[MACE-MPA-0 (machine-learned potential)] Sn3AlV4Ta4 (space group #10): mean atomic volume = 17.6 Å³ per atom
[AM05] calcium oxide (CaO), (111)-plane biaxial strain: -1%: mean atomic volume = 13.4 Å³ per atom; vs measured: unstrained CaO (Fm-3m): volume = 13.91 Å³/atom (diffraction)
[PBEsol] Hf2Mg2AsP3 (space group #6): mean atomic volume = 18.7 Å³ per atom
[PBEsol] Ag2La2Ca2SeS5 (space group #8): mean atomic volume = 23.5 Å³ per atom
[r2SCAN+D3(BJ)] Li2K2SeTe (space group #99), uniaxial [110] strain of +2.4%: mean atomic volume = 26.7 Å³ per atom
[BEEF-vdW] AlAuNb (space group #63): mean atomic volume = 17.1 Å³ per atom
[PBEsol] Sr2PdZnN (space group P4/mmm): mean atomic volume = 20.8 Å³ per atom
[HSE06] AuNb3 (space group #223): mean atomic volume = 17.6 Å³ per atom; vs measured: volume = 17.66 Å³/atom (diffraction)
[AM05] BiPbAu (space group #216): mean atomic volume = 27.8 Å³ per atom
[PBEsol] AlZn3Mg2 (space group #166), (0001)-plane biaxial strain: -1.6%: mean atomic volume = 16.4 Å³ per atom
[PET-OMat-S (machine-learned potential)] Ba4NiZn (space group P4/mmm): mean atomic volume = 40.7 Å³ per atom
[r2SCAN] CoWP (space group #189): mean atomic volume = 12.0 Å³ per atom
[r2SCAN] Mg4Na2Cs2SbAs3 (space group #107): mean atomic volume = 30.7 Å³ per atom
[r2SCAN] TlLiS (space group #156): mean atomic volume = 24.5 Å³ per atom
[mBEEF] Fe3Ge (space group Pm-3m): mean atomic volume = 12.0 Å³ per atom; vs measured: Fe3Ge (P63/mmc): volume = 12.21 Å³/atom (diffraction)
[rVV10] PtSeSO8 (space group #8), (010)-plane biaxial strain: -1.6%: mean atomic volume = 13.8 Å³ per atom
[HSE06] VMgGe (space group #129): mean atomic volume = 16.5 Å³ per atom
[BEEF-vdW] Li3NaB2F10 (space group #12), (001)-plane biaxial strain: +0.5%: mean atomic volume = 11.5 Å³ per atom
[OFR2] ZrAl2O5 (space group #63), (001)-plane biaxial strain: -1%: mean atomic volume = 11.0 Å³ per atom
[r2SCAN] Y5B (space group #12) (remark: doubtful: this method may have relaxed the cell to another structure than the given one): mean atomic volume = 29.5 Å³ per atom
[HSE06+D3(BJ)] tetradymite-type Bi2Se2Te, (0001)-plane biaxial strain: +0.75%: mean atomic volume = 29.1 Å³ per atom; vs measured: unstrained Bi2Se2Te (R-3m): volume = 29.43 Å³/atom (diffraction)
[PET-OMAD-S (machine-learned potential)] Ga3GeSe2 (space group #71): mean atomic volume = 19.6 Å³ per atom
[LDA] TiSiO4 (space group I-4m2): mean atomic volume = 9.9 Å³ per atom
[PET-OMAD-S (machine-learned potential)] CuTiZr2 (space group #123): mean atomic volume = 18.2 Å³ per atom
[rVV10] 1T-titanium diselenide: mean atomic volume = 22.4 Å³ per atom; vs measured: volume = 21.60 Å³/atom (diffraction)
[r2SCAN] CGeSi4 (space group #156): mean atomic volume = 17.3 Å³ per atom
[OFR2] YLaGeSe (space group #160): mean atomic volume = 26.6 Å³ per atom
[r2SCAN+D4] copper selenite (CuSeO3) (space group #2), pressurized to 6 GPa (remark: not the ground state): mean atomic volume = 11.7 Å³ per atom; vs measured: CuSeO3 (P21/c) at ambient pressure: volume = 13.36 Å³/atom (diffraction)
[LDA+SOC] zinc-blende mercury sulfide: mean atomic volume = 24.3 Å³ per atom; vs measured: volume = 25.05 Å³/atom (diffraction)
[N12-SX] CaBaS2 (space group #166): mean atomic volume = 27.7 Å³ per atom
[r2SCAN+D3(BJ)] Au3Al (space group #221): mean atomic volume = 16.5 Å³ per atom
[LDA] Sc2GeSb2Te7 (space group #164), (0001)-plane biaxial strain: +2%: mean atomic volume = 29.3 Å³ per atom